Computed values

Calculations on Sr<sub>3</sub>ZrNb<sub>2</sub>O<sub>9</sub> [P-3m1, no. 164] with optB86b-vdW yield a DOS near E<sub>F</sub> (about ±0.4 eV) of 0.232 states/eV per atom.

Calculations on SrCa<sub>3</sub>Zn<sub>2</sub>W<sub>2</sub>O<sub>12</sub> [P1, no. 1] with RPBE yield a calculated VBM–CBM gap of 3.11 eV.

With DFT (LDA), we obtain for a rock-salt PbSe(001) slab [Fm-3m, no. 225] (film thickness 6.2 Å) a calculated E<sub>g</sub> (direct) of 1.058 eV. Experimentally, bulk PbSe (rocksalt, Fm-3m) has a smallest direct gap of 0.29 eV (300 K, direct).

With PET-OMat-S (machine-learned potential), we obtain for a LaNiBN(001) slab [P4/nmm, no. 129] (film thickness 7.4 Å) a surface energy of 0.73 J m-2.

Calculations on a (010) slab of scotlandite (PbSO<sub>3</sub>) (film thickness 10.6 Å) with RPBE yield an ionization potential of 5.85 eV.

Calculations on a Mg<sub>5</sub>ZnO<sub>6</sub>(100) slab [C2/m, no. 12] (film thickness 12.7 Å) with DFT-PBEsol yield a surface energy of 1.00 J m-2.

With PBE+D3, we obtain for the neutral silicon vacancy (V<sub>Si</sub>) (site 3 of 4) in SnSi<sub>4</sub>C<sub>5</sub> [P3m1, no. 156] (30 atoms/cell) (remark: doubtful: the moment doesn't fit the electron count, so bands are partly filled on this k-mesh) a total magnetization of the cell of 0.844 μB and a largest local magnetic moment (spin contribution) of 0.285 μB.

Calculations on CoNi<sub>2</sub>Si<sub>6</sub> [I4/mmm, no. 139] with DFT-PBEsol yield a DOS near E<sub>F</sub> (about ±0.2 eV) of 0.156 states/eV per atom.

With DFT-PBEsol, we obtain for tantalum on the hafnium site (Ta<sub>Hf</sub>) in a sheet of WHfSTe<sub>3</sub> (x_Ta = 25%) a geometric thickness (center to center of the outermost atoms) of 3.836 Å, an average distance from the dopant site to its 2 nearest neighbors of 2.397 Å and a relative change in area per atom of -0.382 %.

With PBE+D3(BJ), we obtain for a 2D sheet of CdI2-type PtSe<sub>2</sub> (3-layer-thick film) a calculated VBM–CBM gap of 0.00 eV. In experiments on PtSe2 (layered 1T, P-3m1), the band gap is 1.8 eV (monolayer, scanning tunneling spectroscopy).

With HSE06@PBE, we obtain for a GaAlN<sub>2</sub>(11-20) slab [P3m1, no. 156] (film thickness 6.3 Å) a calculated E<sub>g</sub> (direct) of 3.534 eV.

Calculations on the (10-10) surface of MgYTl [P-62m] (13.1 Å film) with MACE-MPA-0 (machine-learned potential) yield a surface energy of 1.02 J m-2.

Calculations on a MgAl(001) slab [Fd-3m, no. 227] (film thickness 8.5 Å) with DFT-PBEsol (remark: doubtful: the k-mesh, or the interpolation on it, may be too coarse) yield an electron work function of 4.06 eV.

With DFT-PBE, we obtain for the (11-20) surface of CdSnTe3 [R3m] (4.4 Å film) a surface energy of 0.01 J m-2.

With PW91, we obtain for a TiMn<sub>2</sub>Sn(100) slab [Ama2, no. 40] (film thickness 4.4 Å) (remark: doubtful: it includes the strain energy of another functional's geometry) a surface energy of 1.21 J m-2.

With DFT (r2SCAN), we obtain for an ε-Ag<sub>3</sub>Sn(100) slab (film thickness 7.1 Å) an electron work function of 4.45 eV.